Calculated properties

fischesserite Ag₃AuSe₂
functional: r²SCAN
energy above the hull (EAH): 0.0 meV/atom
E_coh: 3.00 eV per atom
crystallographic density Dx: 8.92 g/cm3
ΔHf (incl. SOC): -0.141 eV per atom
experiment: density 9.05 g/cm³ (fischesserite, calculated from X-ray cell), formation enthalpy -77 kJ/mol (at 298 K, by galvanic cell measurements)